DFT results

MnZn5Te6 [P3m1] / DFT (PBE) / formation energy from the elements -0.39 eV/atom
Ni3Cu [P-6m2, hexagonal] / r2SCAN meta-GGA (remark: doubtful: it includes the strain energy of another functional's geometry) / formation energy from the elements 0.05 eV/atom
Co5CrO8 [R-3m, rhombohedral] / PBE+U / formation energy from the elements -1.57 eV/atom
SbB7P8 [P-6m2, hexagonal] / vdW-DF-cx (remark: doubtful: it includes the strain energy of another functional's geometry) / formation energy from the elements 0.39 eV/atom
AlBN2 [C2/m, monoclinic] / r2SCAN meta-GGA (remark: doubtful: it includes the strain energy of another functional's geometry) / formation energy from the elements -0.94 eV/atom
ordered Hf0.5Zr0.5O2 [P21/c, monoclinic] / DFT (PBE) (remark: doubtful: it includes the strain energy of another functional's geometry) / formation energy from the elements -3.47 eV/atom
PbRuO3Se [Amm2, orthorhombic] / SevenNet-l3i5 (machine-learned potential) (remark: doubtful: it relaxed to a cell whose proportions differ from the given one's by over 8%) / formation energy from the elements -0.63 eV/atom
SrCO3 [Pnma, orthorhombic] / SevenNet-l3i5 (machine-learned potential) / formation energy from the elements -2.28 eV/atom [expt.: formation enthalpy = -1218.4 kJ/mol (298 K)]
Ba2ZrTiO6 [P4/mmm, tetragonal] / DFT-LDA / formation energy from the elements -3.63 eV/atom
Ba2SnTiO6 [P4/mmm, tetragonal], input structure in space group P4/mmm / DFT-LDA (remark: doubtful: it includes the strain energy of another functional's geometry) / formation energy from the elements -3.05 eV/atom
TaNb3C2N2 [Pm] / DFT (PBE) (remark: doubtful: it includes the strain energy of another functional's geometry) / formation energy from the elements -0.72 eV/atom
ordered VS0.25Se1.75 [P3m1, trigonal] / DFT-LDA (remark: doubtful: it includes the strain energy of another functional's geometry) / formation energy from the elements -0.77 eV/atom
Mn2GaAl2Ge [P4mm, tetragonal] / DFT (PBE) / formation energy from the elements -0.20 eV/atom
ScTaO4 [P-4m2, tetragonal] / r2SCAN meta-GGA / formation energy from the elements -3.34 eV/atom
Co3Fe2O6 [Pnnm, orthorhombic] / PBE+U / formation energy from the elements -1.26 eV/atom
CoSi [P63/mmc, hexagonal] / WC / formation energy from the elements -0.41 eV/atom [expt.: CoSi (P213): formation enthalpy = -94.59 kJ/mol, or -0.4902 eV/atom (298 K, Knudsen effusion mass spectrometry)]
Al5C3P [P63mc, hexagonal] / DFT (PBEsol) / formation energy from the elements -0.11 eV/atom
InScB2S6 [R-3] / r2SCAN meta-GGA / formation energy from the elements -0.93 eV/atom
AlB3N2Sb2 [P3m1, trigonal] / rev-vdW-DF2 / formation energy from the elements 0.26 eV/atom
LiAgGeS3 [P21, monoclinic] / r2SCAN meta-GGA / formation energy from the elements -0.68 eV/atom
Pd2Te2SeS [P3m1, trigonal], ordered, space group P3m1, 38% unlike pairs / PET-OMat-S (machine-learned potential) (remark: doubtful: it includes the strain energy of another functional's geometry) / formation energy from the elements -0.26 eV/atom
Zr2Ge2SeS [P4mm, tetragonal] / DFT-LDA / formation energy from the elements -1.25 eV/atom
CuSe [Cmcm, orthorhombic] / r2SCAN meta-GGA / formation energy from the elements -0.19 eV/atom [expt.: formation enthalpy = -36.8 kJ/mol (β, 298 K)]
Hf3Zr4N7 [Immm, orthorhombic] / DFT (PBE) / formation energy from the elements -1.76 eV/atom